MnSnSe4 in P2/m by r2SCAN+rVV10 → net magnetic moment 0.0 μB/atom
Hf3Ni2RhGa3 in P-62m by DFT-r2SCAN → permittivity at 633 nm (ε1) 15, permittivity at 633 nm (ε2) 19
La3Al9Ge2 in Immm, #71 by DFT-r2SCAN → width of hyperbolic range 0.00 eV, mean interband ε2 from 800 to 2500 nm 62
Ba3Pd4Bi2As2 in P-3m1 by r2SCAN+rVV10 → unscreened plasma energy of free electrons 3.75 eV, least unscreened plasma energy over polarisations 0.52 eV, lowest plasmon 10.19 eV, sunlight absorbed by an opaque piece 51 %, daylight through a 10 nm film 40 %, width of hyperbolic range 0.26 eV
TaNbIrPd in Pmmm by DFT-r2SCAN → absorption of a small sphere in water (400 to 700 nm) 12 μm²/μm³, absorption of a small sphere in water (700 to 1350 nm) 4.8 μm²/μm³
Bi6MgO4(PO4)4 in P-1, #2 by DFT-r2SCAN → mean Bader basin volume (Bi) 18.5 Å³, mean Bader basin volume (Mg) 5.5 Å³, mean Bader basin volume (P) 2.8 Å³, mean Bader basin volume (O) 14.2 Å³
Ho5Pd2In4 in Pbam, #55 by DFT-r2SCAN → electrons per atom (filled shells, In 5p) 2.3, band centre from the Fermi level (filled shells, In 5p) -2.24 eV
La3CuAl4 in Pmmn by DFT-r2SCAN → mean Bader basin volume (La) 26.0 Å³, mean Bader basin volume (Cu) 22.8 Å³, mean Bader basin volume (Al) 24.6 Å³
AgGa4Al5 in C2/m by DFT-r2SCAN → mean Bader charge (Ag) -0.72 e, mean Bader charge (Ga) -0.56 e, mean Bader charge (Al) 0.59 e
CuCoF6 in C2/m, #12 by r2SCAN+U+rVV10 → gap slope with pressure 4.7 meV/GPa, calculated gap slope with log volume -0.19 eV, calculated least direct gap slope with log volume -0.32 eV, log moment slope with log volume 0.02, hydrostatic bulk modulus 39.8 GPa
KCa2TcN4 in Pmn2_1, #31 by DFT-r2SCAN → electron mass (along b) 2.0 m_e, electron mass (along c) 2.2 m_e, electron mass (along a) 28 m_e
LiGeTaO5 in C2/c, #15 by DFT-r2SCAN → volume 13 Å³/atom; vs lab value: volume 12.53 Å³/atom (293 K, diffraction)
Y2AuSn in Amm2, #38 by DFT-r2SCAN → reflectance (450 nm) 40 %, reflectance (550 nm) 49 %, reflectance (633 nm) 52 %, reflectance (650 nm) 52 %
K3Po2S in P-62m, #189 by r2SCAN+rVV10 → volume 39 Å³/atom
CrIr5 in P-62m, #189 by DFT-r2SCAN → mean Bader charge (Cr) 1.10 e, mean Bader charge (Ir) -0.22 e
Yb2Co(SO4)2(TeO3)2 in P-1, #2 by r2SCAN+U → mean electron effective mass 34.00 m_e